[r²SCAN] GeSi11C12 (space group P31m, #157): mean atomic volume = 10.5 Å3/atom
[r²SCAN] rock-salt silver(I) fluoride: mean atomic volume = 14.9 Å3/atom [measured: volume 14.89 Å³/atom (diffraction)]
[r²SCAN] Tl2Ge2Te3 (space group R-3m, #166): mean atomic volume = 32.2 Å3/atom
[r²SCAN] Al2FeNb (space group Pbam, #55): mean atomic volume = 14.8 Å3/atom
[r²SCAN] CsTa14Si14N35 (space group P-6): mean atomic volume = 13.1 Å3/atom
[r2SCAN+rVV10] Zn4Mg4P12ON24 (space group P-43m, #215): mean atomic volume = 11.5 Å3/atom
[r²SCAN] Ni17La7 (space group I-42m, #121): mean atomic volume = 15.7 Å3/atom
[r²SCAN] Be2SiS2Br4 (space group Fdd2): mean atomic volume = 23.9 Å3/atom
[r²SCAN] NbTaTiC3 (space group Imm2, #44): mean atomic volume = 10.8 Å3/atom
[r2SCAN+U] Co2Sr3O6 (space group C2/m, #12): mean atomic volume = 13.6 Å3/atom
[r²SCAN] AlRh2Ge2 (space group P-3m1, #164): mean atomic volume = 15.6 Å3/atom
[r²SCAN] Al7Cu3O12 (space group P-31m, #162): mean atomic volume = 9.5 Å3/atom
[r²SCAN] Ca7Bi2S10 (space group P1): mean atomic volume = 24.6 Å3/atom
[r2SCAN+rVV10] germanium monoselenide (space group Cmcm, #63): mean atomic volume = 26.2 Å3/atom [measured: GeSe (Pnma): volume 22.91 Å³/atom (diffraction)]
[r²SCAN] BeCu4 (space group C2/m, #12): mean atomic volume = 10.7 Å3/atom
[r²SCAN] Nd8PaO32As7 (space group P1, #1): mean atomic volume = 13.5 Å3/atom
[r2SCAN+rVV10] CdNa2 (space group P63/mmc, #194): mean atomic volume = 28.5 Å3/atom
[r²SCAN] BaB2S (space group P4/mmm, #123): mean atomic volume = 19.2 Å3/atom
[r²SCAN] Ni4DyAs2 (space group P42/mnm, #136): mean atomic volume = 13.8 Å3/atom
[r2SCAN+rVV10] ordered Sn0.75Ge0.25S2 (space group P-3m1, #164): mean atomic volume = 22.3 Å3/atom
[HSE06+D3] InNHF (space group P21, #4): mean atomic volume = 11.0 Å3/atom
[HSE06] AlGaRu (space group Fdd2, #43): mean atomic volume = 13.7 Å3/atom
[r2SCAN+rVV10] PaKAs2 (space group R-3m, #166): mean atomic volume = 29.4 Å3/atom
[r²SCAN] WCu3AsSe3 (space group Pma2, #28): mean atomic volume = 21.9 Å3/atom